DFT results

1. Ge2Sb2Te5 in Cm: PBEsol calculated bandgap energy 0.00 eV [experimental value: Ge2Sb2Te5 (amorphous): optical gap 0.7 eV (Tauc gap, r = 2, approximate, Tauc plot)]
2. silver tantalate in #167, Mo substituting for Ta, sublattice concentration 1/8: LDA (remark: doubtful: it includes the strain energy of another functional's geometry) ΔE_sub 3.61 eV
3. SrCa3Mg8 in #156: PBEsol electronic density of states near the Fermi level (within about 0.4 eV) 0.696 states/eV per atom, CaMg2–SrMg2 mixing energy (P63/mmc endmembers as reference) 2.550 meV per atom
4. YAl3O6 in #146, neutral Al monovacancy (site 2 of 3), 40-atom supercell: optB86b-vdW calculated largest energy gap near the Fermi level 4.880 eV, calculated HOMO-LUMO gap 0.000 eV
5. FePtNi2 in #47: PBE K0 201 GPa
6. Sn8Ge4PbSi3 in #156: r2SCAN heat of formation 0.19 eV/atom
7. (11-20) Sn2STe surface in #166, 8.5 Å thick film: PW91 calculated bandgap energy 0.66 eV
8. 3R-MoTe2 in R3m, sheet, 2 layers: LDA (remark: doubtful) electron affinity (EA) 4.05 eV [experimental value: MoTe2 (P63/mmc): electron affinity 4.14 eV (film, 5.6 nm, UPS valence edge combined with the Tauc gap)]